First-principles data

We ran r2SCAN on the AgCuGeTe<sub>4</sub>Zn (211) surface [I-4] and found that its surface energy σ is 0.35 J/m^2.

When zircon-type CrLuO<sub>4</sub> is calculated with HSE06, the volume is 12.7 A^3/atom. Measurements on it find a volume of 12.76 Å³/atom (diffraction).

We ran r²SCAN+U on the (11-20) surface of LaCuO3 [R-3c] and found that its surface energy σ is 1.24 J/m^2.

When the CHfInNb (10-11) surface [P-3m1] is calculated with r2SCAN, the surface energy σ is 2.05 J/m^2.

When La<sub>3</sub>Te<sub>4</sub> [I-43d] is calculated with PBEsol, the ΔE<sub>f</sub> is -1.62 eV atom⁻¹.

When AsS<sub>3</sub>Sc<sub>4</sub> [I4/mmm] is calculated with r2SCAN, the ΔE<sub>f</sub> is -1.99 eV atom⁻¹.

We ran r²SCAN+U on Na2NiO2 [Cmc21] and found that its bulk modulus B<sub>0</sub> is 83 GPa.

We ran r2SCAN on the (010) surface of PtIn [C2/m] and found that its surface energy σ is 1.09 J/m^2.

When Fe<sub>2</sub>Si<sub>3</sub> [P-3m1] is calculated with r2SCAN, the elastic shear modulus is 118 GPa and the Young's modulus is 302 GPa.

We ran r2SCAN on MnNi<sub>4</sub> [I4/m] and found that its ΔE<sub>f</sub> is -0.11 eV atom⁻¹.

When NiTaTe<sub>2</sub> [Pmna] is calculated with r²SCAN+rVV10, the volume is 22.6 A^3/atom.

When B<sub>2</sub>O<sub>8</sub>Si<sub>2</sub>Sr [Pnma] is calculated with r2SCAN, the elastic shear modulus is 63 GPa and the Young's modulus is 155 GPa.

When C<sub>4</sub>N<sub>4</sub>S<sub>3</sub> [Pbcn] is calculated with r²SCAN+rVV10, the bulk modulus B<sub>0</sub> is 14 GPa.

When Ca2NdFeO6 [Pc] is calculated with HSE06 (remark: 4f levels left out), the calculated direct band gap is 2.78 eV.

We ran r2SCAN on ThMoTe2O9 [C2/c] and found that its volume is 15.0 A^3/atom. In the lab, it shows a volume of 14.87 Å³/atom (293 K, diffraction).

When Hg<sub>4</sub>Rh [Im-3m] is calculated with r2SCAN, the net magnetic moment μ is 0.00 Bohr magnetons per atom.

We ran r2SCAN on the Ca<sub>4</sub>O<sub>19</sub>P<sub>6</sub> (01-1) surface [P-1] and found that its IP is 7.87 eV.

We ran r2SCAN on C15 HfW<sub>2</sub> and found that its elastic shear modulus is 103 GPa and its Young's modulus is 268 GPa.

We ran r2SCAN on sodium cuprate(III) (NaCuO<sub>2</sub>) [C2/m] and found that its density is 4.32 g/cm³ and its cohesion energy is 3.82 eV atom⁻¹.

We ran r2SCAN on KHCO2 [Cmcm] and found that its elastic shear modulus is 11 GPa and its Young's modulus is 29 GPa.

We ran r²SCAN+rVV10 on Mg<sub>5</sub>S<sub>4</sub>Se [I4/mmm] and found that its density is 3.02 g/cm³, its energy above the convex hull of competing phases is 11 meV per atom and its cohesion energy is 4.05 eV atom⁻¹.

When AlGeNi<sub>6</sub> [P4/mmm] is calculated with r2SCAN (remark: not an altermagnet), the spin polarisation of the current along its most favourable direction is 0.00 %, the largest altermagnetic splitting between spin-up and spin-down bands is 0.00 eV and the mean altermagnetic band splitting is 0.000 eV.

We ran r2SCAN on fresnoite-type K<sub>2</sub>O<sub>8</sub>V<sub>3</sub> and found that its volume is 15.9 A^3/atom.

When CuPd<sub>2</sub>Pt [Cmmm] is calculated with r2SCAN, the net magnetic moment μ is 0.00 Bohr magnetons per atom.